Calculated properties

According to r²SCAN, orthorhombic ordered In$_{0.5}$Ga$_{0.5}$P (Cmmm, #65) (at 6 GPa) has a distance from In to its farthest first-shell neighbor of 2.526 Å and a volume change of -7.056 %.
At the PBEsol+DMFT level, TiAg3 (P63/mmc) (+2% biaxial strain in the (0001) plane, other dimensions held) shows a maximum long-time d-shell magnetic moment in the paramagnetic phase of 0.937 μ_B, a max. instantaneous d moment of 1.880 μ_B and a mass enhancement m*/m of 1.722.
At the r²SCAN level, trigonal MgCdZnO$_3$ (P3m1, #156) (-0.5% biaxial strain in the (0001) plane) shows a volume per atom of 13 Å3/atom.
Experiment gives Sb2SeTe2 (R-3m) at ambient pressure a volume of 30.32 Å³/atom (302 K, diffraction). At the rVV10 level, tetradymite-type Sb$_2$SeTe$_2$ (R$\bar{3}$m, #166) (at 1 GPa) shows a volume per atom of 31 Å3/atom.
According to r²SCAN, monoclinic In$_3$SbS$_3$ (Cm, #8) has a volume per atom of 31 Å3/atom.
According to SevenNet-l3i5+D3(BJ) (machine-learned potential), tetragonal ordered ZrSi$_{0.5}$Ge$_{0.5}$O$_4$ (I$\bar{4}$m2, #119) has a volume per atom of 12 Å3/atom.
At the r2SCAN+rVV10 level, trigonal AgScMnCl$_6$ (P312, #149) (on the lattice of KScMnCl6) shows a magnetic moment per atom of 0.6 μB/atom.
According to OFR2, cubic ScAgZnAl (F$\bar{4}$3m, #216) (+3% biaxial strain in the (001) plane) has an average band velocity magnitude at E$_F$ of 7.420 10⁵ m/s, an E(ε) − E(0) of 7.788 meV per atom and a ⟨σ$_∥$⟩ (tension positive) of 2.799 GPa.
At the PBEsol on HSE06 bands+SOC level, rhombohedral tungsten(IV) telluride (R3m, #160) (-1.5% biaxial strain in the (0001) plane) shows a direction-averaged μ$_e$ at room temperature of 806.7 cm2/V·s, an average electron mobility μ$_e$ parallel to the strain plane at room temperature of 788.0 cm2/V·s, an electron drift mobility at room temperature, perpendicular to the strain plane of 844.1 cm2/V·s, a one-third of the trace of the hole mobility tensor at room temperature of 419.1 cm2/V·s, a 300 K average hole mobility in the plane of the applied strain of 626.8 cm2/V·s and a hole mobility μ$_⊥$ at room temperature (perpendicular to the strain plane) of 3.760 cm2/V·s.
According to rVV10, trigonal ordered Hf$_{0.6}$Ti$_{0.4}$S$_{0.2}$Se$_{1.8}$ (P3m1, #156) has an elastic constant C$_{33}$ of 42.25 GPa, an elastic constant C$_{44}$ of 11.64 GPa and a ν$_{VRH}$ of 0.239.
According to r²SCAN, orthorhombic LaO$_2$ (Immm, #71) has a unit-cell edge length a of 3.734 Å, a unit-cell parameter b of 4.409 Å, a cell length c of 11.99 Å, a mass per unit volume of 5.750 g/cm³, a mean NN distance of 2.079 Å and a d$_{min}$(La–any atom) of 2.366 Å.
At the HSE level, rhombohedral Ta$_2$CoAl$_3$ (R$\bar{3}$m, #166) (+1% uniaxial strain along [11-20]) shows a volume per atom of 15 Å3/atom.
According to WC, monoclinic NaO$_2$F$_2$ (C2/m, #12) has a N(E) within ~0.2 eV of E$_F$ of 0.417 states/eV per atom.
According to r²SCAN, tetragonal Zn$_2$RhCu (P4mm, #99) has a formation energy from the elements of -0.2 eV per atom.
At the r2SCAN+SOC level, tetragonal CaNiSi$_3$ (I4mm, #107) shows a N(E) within ~0.2 eV of E$_F$ of 0.274 states/eV per atom.
According to PET-OMat-S (machine-learned potential), rhombohedral Sc$_2$In$_2$Y$_3$N$_7$ (R3m, #160) has a formation energy from the elements of -1.2 eV per atom.
According to WC, hexagonal GaSH (P$\bar{6}$m2, #187) has a N(E) within ~0.2 eV of E$_F$ of 0.319 states/eV per atom and an average band velocity magnitude at E$_F$ of 6.928 10⁵ m/s.
At the r²SCAN level, orthorhombic IrSi$_2$ (Pnnm, #58) shows a N(E) within ~0.2 eV of E$_F$ of 0.313 states/eV per atom.
According to r2SCAN-L, antiperovskite Lu$_3$AlC has a calculated electronic band gap of 0.0 eV.
At the r2SCAN+SOC level, monoclinic AlRu (P2$_1$/m, #11) (on the lattice of AlCu) (remark: doubtful: a control may not isolate what it is meant to, or may not be quite as described) shows a N(E) within ~0.4 eV of E$_F$ of 0.706 states/eV per atom.
At the r²SCAN level, CsCaLaCl6 (P312) (on the lattice of CsCaLaBr6) shows a softest optical mode frequency at q = 0 (negative if unstable) of 25.62 cm⁻¹, an ε$_∞$ (isotropic average) of 2.189, a n$_{avg}$ (long-wavelength limit, mean over directions) of 1.480 and a linear birefringence (e-ray index minus o-ray index) of -0.072.
According to HSEsol, Hf2NbPt (Fm-3m) has a calculated electronic band gap of 0.0 eV.
According to r²SCAN, Ca3MnC4 (C2/m) has a mass per unit volume of 2.929 g/cm³, a mean NN distance of 1.859 Å, a unit-cell edge length a of 15.10 Å, a unit-cell parameter b of 3.650 Å, a cell length c of 4.784 Å and a lattice angle β of the conventional cell of 106.3 degrees.
At the EAM (force field) level, PtCu3 (R-3m) shows a volume per atom of 12 Å3/atom.